Task: estimate the SevenNet-l3i5 (machine-learned potential) result for Ba2ScTaO6 in P4/mmm.
Answer: G_Hill 87.93 GPa, Hill-averaged Young's modulus 218.3 GPa, c11 289.0 GPa, c12 86.76 GPa, c13 76.71 GPa and c33 220.1 GPa

Task: estimate the GFN1-xTB (tight binding) result for Ga2AlP3 in I-4m2.
Answer: G_Hill 37.89 GPa, Hill-averaged Young's modulus 96.14 GPa, c11 126.5 GPa, c12 29.79 GPa, c13 51.83 GPa and c33 103.7 GPa

Task: estimate the DFT (PBEsol) result for BiLaO3 in R3c (at 5 GPa).
Answer: G_Hill 24.53 GPa, Hill-averaged Young's modulus 68.00 GPa, c11 190.2 GPa, c12 149.1 GPa and c13 64.73 GPa

Q: What does rigid-ion Morse (force field) give for Li2Sn2O5 in Ccc2?
A: The G_Hill is 10.63 GPa, the Hill-averaged Young's modulus is 29.74 GPa, the Poisson's ratio from the Hill-averaged bulk and shear moduli is 0.399, the polycrystalline longitudinal elastic wave velocity vl is 4.029 km/s, the transverse sound velocity vt of the polycrystalline aggregate is 1.652 km/s and the elastic Debye temperature θD is 222.3 K.

Q: What does MACE-MPA-0 (machine-learned potential) give for Ni7Au in Fm-3m?
A: The G_Hill is 84.37 GPa, the Hill-averaged Young's modulus is 220.7 GPa, the c11 is 257.2 GPa, the c12 is 158.2 GPa, the c44 is 120.6 GPa and the Poisson's ratio from the Hill-averaged bulk and shear moduli is 0.308.

Task: estimate the GFN1-xTB (tight binding) result for zinc-blende SiGe.
Answer: G_Hill 39.03 GPa, Hill-averaged Young's modulus 100.0 GPa, c11 114.3 GPa, c12 57.36 GPa and c44 48.22 GPa

Task: estimate the SevenNet-l3i5 (machine-learned potential) result for AgCu2In in Pm.
Answer: G_Hill 19.03 GPa, Hill-averaged Young's modulus 53.65 GPa, Poisson's ratio from the Hill-averaged bulk and shear moduli 0.410, polycrystalline longitudinal elastic wave velocity vl 3.697 km/s, transverse sound velocity vt of the polycrystalline aggregate 1.446 km/s and elastic Debye temperature θD 193.8 K

Q: What does SevenNet-l3i5+D3(BJ) (machine-learned potential) give for HgMgS2 in P3m1?
A: The G_Hill is 14.81 GPa, the Hill-averaged Young's modulus is 40.73 GPa, the c11 is 75.31 GPa, the c12 is 49.13 GPa, the c13 is 39.09 GPa and the c33 is 83.91 GPa.

Task: estimate the rigid-ion Morse (force field) result for Mg2SnGeO6 in R3.
Answer: G_Hill 106.9 GPa, Hill-averaged Young's modulus 272.7 GPa, c11 350.5 GPa, c12 128.2 GPa, c13 131.6 GPa and c33 339.7 GPa

Measurements on Si (Fd-3m) find a shear modulus of 66.2 GPa, a Young's modulus of 161 GPa (polycrystal, polysilicon), a C11 of 165.8 GPa (single crystal, 300 K), a C12 of 63.94 GPa (300 K) and a C44 of 79.5 GPa (diamond cubic, single crystal, 300 K, picosecond acoustics phonon imaging).
Q: What does DFT (PBEsol) give for diamond cubic Si in Fd-3m?
A: The G_Hill is 61.23 GPa, the Hill-averaged Young's modulus is 150.8 GPa, the c11 is 156.2 GPa, the c12 is 62.36 GPa and the c44 is 73.18 GPa.

Task: estimate the DFT (PBEsol) result for half-Heusler VNiSb.
Answer: G_Hill 52.40 GPa, Hill-averaged Young's modulus 139.7 GPa, c11 211.3 GPa, c44 51.36 GPa, maximum site-projected spin moment 1.738 μ_B and Poisson's ratio from the Hill-averaged bulk and shear moduli 0.333

Measurements on Pd (Fm-3m) find a shear modulus of 48.3 GPa, a Young's modulus of 117 GPa (fcc), a C11 of 224 GPa (fcc), a C12 of 176 GPa (cubic, single crystal, 298 K, adiabatic), a C44 of 72 GPa (single crystal) and a Poisson's ratio of 0.39 (296 K, annealed).
Q: What does EAM (force field) give for Pd in Fm-3m?
A: The G_Hill is 49.35 GPa, the Hill-averaged Young's modulus is 136.5 GPa, the c11 is 232.7 GPa, the c12 is 175.7 GPa, the c44 is 71.25 GPa and the Poisson's ratio from the Hill-averaged bulk and shear moduli is 0.383.

In experiments on AlSb (F-43m), the shear modulus is 32.5 GPa (isotropic average), the Young's modulus is 79.4 GPa (zincblende, isotropic polycrystal average), the C11 is 87.7 GPa (single crystal, 300 K), the C12 is 43.4 GPa (cubic) and the C44 is 40.8 GPa.
Task: estimate the DFT (PBE) result for zinc-blende AlSb.
Answer: G_Hill 28.95 GPa, Hill-averaged Young's modulus 72.64 GPa, c11 76.54 GPa, c12 35.73 GPa and c44 36.59 GPa

Q: What does SevenNet-l3i5 (machine-learned potential) give for MoHfCN in R3m?
A: The G_Hill is 87.24 GPa, the Hill-averaged Young's modulus is 240.6 GPa, the c11 is 444.7 GPa, the c12 is 290.6 GPa, the c13 is 264.4 GPa and the c33 is 453.3 GPa.

Q: What does PET-OMat-S (machine-learned potential) give for ZrMoN2 in R-3m?
A: The G_Hill is 74.37 GPa, the Hill-averaged Young's modulus is 205.4 GPa, the c11 is 403.5 GPa, the c12 is 289.2 GPa, the c13 is 187.9 GPa and the c33 is 455.3 GPa.

Q: What does Stillinger-Weber (force field) give for CdHgSSe in P3m1?
A: The G_Hill is 27.85 GPa, the Hill-averaged Young's modulus is 72.23 GPa, the c11 is 99.73 GPa, the c12 is 42.64 GPa, the c13 is 36.96 GPa and the c33 is 101.1 GPa.

Task: estimate the SevenNet-0 (machine-learned potential) result for Ti4CrFe2Pt in R3m.
Answer: G_Hill 28.56 GPa, Hill-averaged Young's modulus 81.67 GPa, c11 242.7 GPa, c12 186.6 GPa, c13 173.8 GPa and c33 207.0 GPa

Q: What does GFN1-xTB (tight binding) give for Al2PAs in R3m?
A: The G_Hill is 33.58 GPa, the Hill-averaged Young's modulus is 86.62 GPa, the c11 is 121.9 GPa, the c12 is 47.33 GPa, the c13 is 38.14 GPa and the c33 is 127.7 GPa.

Task: estimate the PET-OMat-S (machine-learned potential) result for Ta5C6 in P63/mcm.
Answer: G_Hill 144.0 GPa, Hill-averaged Young's modulus 363.3 GPa, c11 471.3 GPa, c12 127.6 GPa, c13 166.9 GPa and c33 421.8 GPa

Q: What does EAM (force field) give for TiWAl2 in P4/mmm?
A: The G_Hill is 24.65 GPa, the Hill-averaged Young's modulus is 68.71 GPa, the c11 is 202.3 GPa, the c12 is 66.85 GPa, the c13 is 83.42 GPa and the c33 is 121.0 GPa.

Q: What does PET-OMat-S (machine-learned potential) give for FeCoNi2 in R-3m?
A: The G_Hill is 86.20 GPa, the Hill-averaged Young's modulus is 221.5 GPa, the c11 is 310.0 GPa, the c12 is 124.4 GPa, the c13 is 77.57 GPa and the c33 is 364.4 GPa.

Task: estimate the DFT (PBE) result for BaCd2PAs in P4mm (on the lattice of BaCa2PAs) (remark: doubtful).
Answer: G_Hill 8.08 GPa, Hill-averaged Young's modulus 19.82 GPa, c11 24.93 GPa, c12 -0.66 GPa, c13 9.39 GPa and c33 25.53 GPa

Q: What does PET-MAD-S 1.6 (machine-learned potential) give for MgGeO3 ilmenite?
A: The G_Hill is 106.0 GPa, the Hill-averaged Young's modulus is 266.1 GPa, the c11 is 373.6 GPa, the c12 is 139.2 GPa, the c13 is 80.11 GPa and the c33 is 305.2 GPa.

Task: estimate the r²SCAN+rVV10 result for MgCdHgTe3 in P3m1.
Answer: G_Hill 13.42 GPa, Hill-averaged Young's modulus 36.31 GPa, c11 64.15 GPa, c12 33.00 GPa and c13 28.05 GPa